Computed values

Ta2TiVC4 (P2/m), -2% equibiaxial strain in (010)
functional: PBEsol
volume: 10 Å³ per atom

ε-TiH2 (I4/mmm), -1.6% biaxial strain in the (001) plane
functional: PBEsol
volume: 7 Å³ per atom
experiment: unstrained TiH2 (I4/mmm): volume = 7.25 Å³/atom (diffraction)

ordered InGa0.5Al1.5PN2 (P1)
functional: PBE
volume: 15 Å³ per atom

cadmium metavanadate (Fm-3m)
functional: PET-MAD-S 1.6+D3(BJ) (machine-learned potential)
volume: 11 Å³ per atom
experiment: CdV2O6 (C2/m): volume = 12.01 Å³/atom (diffraction)

CsInMoWO8 (P3m1)
functional: PBE
volume: 22 Å³ per atom

alpha-germanium telluride, -0.8% equibiaxial strain in (0001)
functional: LDA
volume: 26 Å³ per atom
experiment: unstrained GeTe (Fm-3m): volume = 26.81 Å³/atom (diffraction)

titanium aluminide (P-6m2), -3% equibiaxial strain in (0001)
functional: PBEsol
volume: 15 Å³ per atom

KLaTi2O6 (Amm2), +2% equibiaxial strain in (001)
functional: PBEsol+U
volume: 12 Å³ per atom

ordered CdSe0.5Te0.5 (Amm2)
functional: rSCAN
volume: 28 Å³ per atom

lead iron tantalate (P4/mmm), +2.4% equibiaxial strain in (001)
functional: PBEsol
remark: not the ground state
volume: 13 Å³ per atom

yttrium orthoaluminate (R-3c)
functional: PBEsol
volume: 10 Å³ per atom
experiment: YAlO3 (P63/mmc): volume = 12.34 Å³/atom (diffraction)

Zr2Au (I4/mmm)
functional: r²SCAN
volume: 21 Å³ per atom
experiment: volume = 20.52 Å³/atom (diffraction)

MoAg (Cmmm)
functional: PBEsol
volume: 16 Å³ per atom

ZnPbO2 (P4mm)
functional: rev-vdW-DF2
volume: 16 Å³ per atom

ε-bismuth oxide (Pccn), -1% equibiaxial strain in (100)
functional: CHGNet 0.3.0 (machine-learned potential)
remark: doubtful: it relaxed to a cell whose proportions differ from the given one's by over 8%
volume: 17 Å³ per atom
experiment: unstrained Bi2O3 (Pccn): volume = 17.62 Å³/atom (293 K, diffraction)

Cd5ZnS6 (R3), -2% biaxial strain in the (0001) plane
functional: Stillinger-Weber (force field)
volume: 23 Å³ per atom

AgPb (Pm-3m)
functional: PET-OMat-S (machine-learned potential)
volume: 25 Å³ per atom

B2 AgZn
functional: PBE
volume: 16 Å³ per atom
experiment: volume = 15.72 Å³/atom (diffraction)

low cristobalite (silica), ε_[001] = -0.5%, uniaxial
functional: SevenNet-0 (machine-learned potential)
volume: 15 Å³ per atom
experiment: unstrained SiO2 (P41212): volume = 14.35 Å³/atom (diffraction)

ordered Hf0.5Zr0.25Ti0.25O2 (Pmm2), under 4.5 GPa pressure
functional: PET-OMAD-S+D3(BJ) (machine-learned potential)
volume: 10 Å³ per atom

MgZnO2 (R3m)
functional: PBEsol+D3(BJ)
volume: 12 Å³ per atom

Mn3GeC (Pm-3m)
functional: SevenNet-l3i5 (machine-learned potential)
volume: 11 Å³ per atom
experiment: Mn3GeC (I4/mcm): volume = 11.68 Å³/atom (diffraction)

tetragonal hafnium oxide
functional: revPBE
volume: 11 Å³ per atom
experiment: HfO2 (P21/c): volume = 11.53 Å³/atom (diffraction)

HfSn3O8 (P-42m), at 2 GPa
functional: r²SCAN
volume: 11 Å³ per atom

ordered W0.25Mo0.75Te2 (Imm2)
functional: rev-vdW-DF2
volume: 25 Å³ per atom

Ba2HfSnSe6 (P-3m1)
functional: PBEsol
volume: 28 Å³ per atom

4H-Au (P63/mmc)
functional: PET-OMat-S (machine-learned potential)
volume: 18 Å³ per atom
experiment: Au (Fm-3m): volume = 16.88 Å³/atom (293 K, diffraction)

ordered Sn0.5Si0.5ZrO4 (P-42m), under 7.5 GPa pressure
functional: PBE
volume: 11 Å³ per atom

GdPt2C (P6_222)
functional: PBE+U
volume: 17 Å³ per atom

CdI2-type vanadium ditelluride
functional: LDA
remark: doubtful
volume: 23 Å³ per atom
experiment: VTe2 (C2/m): volume = 24.47 Å³/atom (diffraction)

Pb2GeSn (P3m1)
functional: PBE
volume: 37 Å³ per atom

ruthenium (Im-3m)
functional: PET-OMAD-S (machine-learned potential)
volume: 14 Å³ per atom
experiment: Ru (P63/mmc): volume = 13.57 Å³/atom (diffraction)